DFT results

At the M06 level, InGaAl2P2Sb2 in P2 shows a calculated min. direct gap of 1.405 eV.

When SnS (orthorhombic, Pnma) at ambient pressure is measured, the smallest direct gap is 1.3 eV. At the HSE06 hybrid DFT level, alpha-SnS in Pnma (at 1.5 GPa) shows a calculated min. direct gap of 1.473 eV.

According to HSE06 hybrid DFT, tetragonal Cs1 Rb1 Se1 in P4/nmm, #129 has a calculated min. direct gap of 2.663 eV.

According to HSE06 hybrid DFT, BaAl2Te4 in I422 has a calculated min. direct gap of 2.486 eV.

At the DD-RSH-CAM level, rhombohedral F6 Mg1 Pd1 in R-3, #148 shows a calculated min. direct gap of 7.807 eV.

At the r2SCAN meta-GGA level, monoclinic Br2 Cd1 Cl1 Rb1 in P21/m, #11 (+1.5% biaxial strain in (001), no Poisson relaxation) shows a calculated min. direct gap of 3.640 eV.

According to HSEsol+SOC, CdPbGeO4 in Pmc21 (-0.8% biaxial strain in the (100) plane) (remark: doubtful) has a calculated min. direct gap of 0.405 eV.

According to DFT-LDA, trigonal As2 Ba1 O8 Zr1 in P-3m1, #164 has a calculated min. direct gap of 3.637 eV.

At the r2SCAN meta-GGA level, cubic Hg1 Mg1 Na1 Sb1 in F-43m, #216 shows a calculated min. direct gap of 0.776 eV.

According to GGA-PBEsol, monoclinic Cl1 O3 Rb1 in P21/m, #11 has a calculated min. direct gap of 5.509 eV.

According to rVV10, triclinic Br1 Cl1 N1 in P-1, #2 has a calculated min. direct gap of 1.551 eV.

As measured, unstrained ScVO4 (I41/amd) has an optical gap of 3.49 eV (77 K, lowest band of the luminescence excitation spectrum). At the GGA-PBEsol level, scheelite-type ScVO4 in I41/a (-1.5% biaxial strain in the (001) plane) shows a calculated min. direct gap of 2.422 eV.

At the TPSSh level, rhombohedral Cl6 In1 K1 Na2 in R-3, #148 shows a calculated min. direct gap of 5.016 eV.

According to DD-PBE0, ZrGeO4 in Cmmm (+1.5% biaxial strain in the (001) plane) has a calculated min. direct gap of 3.492 eV.

According to HSE06 hybrid DFT, tetragonal K2 O4 Rb1 Re1 in I-4, #82 (under 15 GPa pressure) has a calculated min. direct gap of 3.741 eV.

According to GGA-PBEsol, monoclinic Ga2 In1 N4 Sc1 in P2/m, #10 (+3% [001] uniaxial strain) has a calculated min. direct gap of 0.836 eV.

According to LC-ωPBE, monoclinic C3 Si2 in C2/m, #12 has a calculated min. direct gap of 7.769 eV.

According to HSE06 hybrid DFT, orthorhombic Al1 As2 Ga2 N1 in Imm2, #44 (+2.25% [100] uniaxial strain) has a calculated min. direct gap of 0.483 eV.

According to QSGW, orthorhombic ordered Sn0.5Si0.5O2 in Cmmm, #65 (-4.5% isotropic strain within the (001) plane) has a calculated min. direct gap of 6.500 eV.

At the evGW@r2SCAN level, tetragonal SiBr4 (silicon(IV) bromide) in I-42m, #121 (under 2 GPa pressure) shows a calculated min. direct gap of 7.540 eV.

According to r2SCAN+D3(BJ), monoclinic Al2 Br1 I1 S2 in Cm, #8 (shear strain of +1.2% between the [010] and [100] directions) has a calculated min. direct gap of 2.290 eV.

As measured, unstrained O6 Ru2 Sr1 (P-31m) has a band gap of 0.4 eV (single crystal, 10 K, Ru L3 RIXS). According to HSE06 hybrid DFT, trigonal O6 Ru2 Sr1 in P-31m, #162 (-4.5% isotropic strain within the (0001) plane) has a calculated min. direct gap of 0.540 eV, a ΔE vs. the undeformed cell of 45.58 meV per atom and an average in-plane stress (tensile positive) of -11.26 GPa.

According to GW (G0W0@r2SCAN), Mg2In3AlO8 in R-3m (on the lattice of Cd2In3AlO8) has a calculated min. direct gap of 3.513 eV.

At the TPSSh level, InGaAs2O8 in P-1 shows a calculated min. direct gap of 2.031 eV.